{"formula": "MnN", "sg": "P-1", "xc": "r2SCAN", "largest sphere-integrated spin magnetic moment [μB]": 3.04, "energy difference E_non-AM − E_AM between the most stable non-altermagnetic and altermagnetic orders [meV per magnetic atom]": -49, "measured": "MnN (theta-MnN, tetragonally distorted NaCl type, I4/mmm): ordered moment = 3.3 μB (for Mn, 300 K, neutron powder diffraction)"}
{"formula": "monoclinic MnGa2I4Br4", "sg": "C2/m", "xc": "r²SCAN+U+rVV10", "largest sphere-integrated spin magnetic moment [μB]": 4.55}
{"formula": "monoclinic Co2VTe6", "sg": "C2/m", "xc": "r²SCAN+rVV10", "largest sphere-integrated spin magnetic moment [μB]": 1.43}
{"formula": "orthorhombic CoZnGa", "sg": "Pmmm", "xc": "r2SCAN", "largest sphere-integrated spin magnetic moment [μB]": 1.05}
{"formula": "hexagonal URhAl", "sg": "P-62m", "xc": "r2SCAN", "largest sphere-integrated spin magnetic moment [μB]": 2.04, "measured": "ordered moment = 0.94 μB (ZrNiAl type, for U, polarized neutron diffraction)"}
{"formula": "orthorhombic Mg2TiO2(BO3)", "sg": "Pbam", "xc": "r²SCAN+U", "largest sphere-integrated spin magnetic moment [μB]": 0.69, "energy difference E_non-AM − E_AM between the most stable non-altermagnetic and altermagnetic orders [meV per magnetic atom]": -22}
{"formula": "monoclinic Ti3Cr3Si5", "sg": "C2/m", "xc": "r2SCAN", "largest sphere-integrated spin magnetic moment [μB]": 1.33, "energy difference E_non-AM − E_AM between the most stable non-altermagnetic and altermagnetic orders [meV per magnetic atom]": -14}
{"formula": "orthorhombic Ba2MgUSe5", "sg": "Cmc2_1", "xc": "r²SCAN+rVV10", "largest sphere-integrated spin magnetic moment [μB]": 1.99, "energy difference E_non-AM − E_AM between the most stable non-altermagnetic and altermagnetic orders [meV per magnetic atom]": -8.6}